Computed values

With revPBE+D3, we obtain for Bi2MnTe4 (R-3m) (remark: D3 may have made this false) an isotropic shear modulus of 25.0 GPa, an isotropic Young's modulus of 63.0 GPa, an isotropic Poisson's ratio of 0.261, an elastic constant C11 of 78.2 GPa, an elastic constant C12 of 23.0 GPa and an elastic constant C13 of 33.0 GPa. With r²SCAN+D4, we obtain for spinel CdCr₂Se₄ (Fd3̄m, #227) a bulk modulus of 76 GPa. As measured, it has a bulk modulus of 81 GPa (powder, 300 K, synchrotron XRD in helium). Calculations on rhombohedral F₃Ti (R3̄c, #167) with r²SCAN+U yield a volume of 14 Å³/atom. In the lab, F3Ti (R-3c) shows a volume of 14.53 Å³/atom (diffraction). Calculations on sanmartinite (O₄WZn) with HSE06+D3 yield a formation energy of -1.9 eV/atom. Experimentally, O4WZn (P2/c) has a formation enthalpy of -293 kcal/mol (298 K). Calculations on rock-salt TiN (Fm-3m) with MS2 yield a lattice constant a of 4.224 Å. Measurements on TiN (Fm-3m) find a = 4.235 Å (NaCl type). Calculations on CaSnO3 (Pnma) with MS2 yield an elastic constant C33 of 245 GPa, an elastic constant C44 of 72.9 GPa and an elastic constant C66 of 91.2 GPa. Calculations on Bi₃CsSe₅ (Pnma, #62) with vdW-DF3-opt2 yield a volume of 32 Å³/atom. As measured, it has a volume of 32.86 Å³/atom (293 K, diffraction). With BLYP, we obtain for trirutile-type MgO₆Ta₂ a calculated least direct gap of 2.85 eV. Experiment gives MgO6Ta2 (P42/mnm) an optical gap of 4.28 eV (at an unstated temperature, from the absorption edge in transmission, on a single crystal). With RPA, we obtain for Ge₂Os (C2/m, #12) (r2SCAN-optimized structure) a cohesive energy of 5.54 eV per atom. With PBE+D3, we obtain for B1 PbSe a lattice constant a of 6.133 Å. Experiment gives it a = 6.117 Å (NaCl type, 300 K). With rev-vdW-DF2, we obtain for Ca₂CuO₃ (Immm, #71) a formation energy of -2.4 eV/atom. With vdW-DF3-opt2, we obtain for V2AlC MAX phase (P63/mmc) a formation energy of -0.6 eV/atom. In experiments on V2AlC (P63/mmc), the formation enthalpy is -188 kJ/mol (give or take 0.037, at 298 K, from a reaction's equilibrium temperature). With r²SCAN+rVV10 with independent particles and G0W0's gap, where absorption reaches 1 per μm, we obtain for fluorite-type Cl₂Sr (at the r2SCAN+rVV10 geometry) (remark: by direct transitions alone, 0.72 eV above the indirect gap) a calculated optical gap of 8.83 eV. As measured, it has a band gap of 7.5 eV (Cl K and L2). Calculations on full-Heusler GeLiPd₂ with revPBE yield a volume of 14 Å³/atom. Calculations on ClNa (r2SCAN-optimized structure) with hybrid DFT (HSE06) yield a calculated band gap of 6.5 eV. Experimentally, ClNa (Fm-3m) has a band gap of 8.5 eV (rock-salt, approximate). With B3LYP, we obtain for hexagonal B₂Re (P6₃/mmc, #194) an isotropic shear modulus of 276 GPa, an isotropic Young's modulus of 652 GPa, an isotropic Poisson's ratio of 0.181, an elastic constant C11 of 653 GPa, an elastic constant C12 of 154 GPa and an elastic constant C13 of 117 GPa. In experiments on B2Re (P63/mmc), the shear modulus is 276 GPa (polycrystal, 300 K, resonant ultrasound spectroscopy), the Young's modulus is 712 GPa, the Poisson's ratio is 0.21 (hexagonal B2Re type, 295 K, resonant ultrasound spectroscopy), the C11 is 674 GPa (hexagonal B2Re type, 295 K, resonant ultrasound spectroscopy), the C12 is 192 GPa (hexagonal B2Re type, 295 K, resonant ultrasound spectroscopy) and the C13 is 185 GPa (295 K, resonant ultrasound spectroscopy). Calculations on chalcopyrite AgGaTe₂ with DFT (r2SCAN) yield a volume of 31 Å³/atom. Experimentally, it has a volume of 29.51 Å³/atom (diffraction). Calculations on Al₂O₄Zn spinel (Fd3̄m, #227) with PBE0 yield a volume of 9 Å³/atom. As measured, Al2O4Zn (Fd-3m) has a volume of 9.44 Å³/atom (diffraction). With PBE0, we obtain for K3SmAs2S8 (C2/c) (remark: 4f levels left out) a calculated band gap of 3.6 eV. Experimentally, K3SmAs2S8 (C2/c) has a band gap of 2.2 eV (UV/vis/NIR spectroscopy). Calculations on sulvanite Cu₃NbS₄ (P4̄3m, #215) with DFT (PBEsol) yield a volume of 20 Å³/atom. In the lab, it shows a volume of 20.80 Å³/atom (294 K, diffraction). Calculations on AlO(OH) (Pmn21) with PBE+D3 yield a volume of 7 Å³/atom. In the lab, it shows a volume of 7.05 Å³/atom (diffraction). With r²SCAN+rVV10, we obtain for Cs2ZnGe3Se8 (P212121) a cohesive energy of 3.41 eV per atom. Calculations on full-Heusler GeRu₂V with DFT (PBEsol) yield a volume of 13 Å³/atom. Calculations on beta-AgI (at the r2SCAN+rVV10 geometry) with LC-ωPBE yield a calculated least direct gap of 7.26 eV. Measurements on it find a band gap of 2.8 eV (wurtzite, 300 K).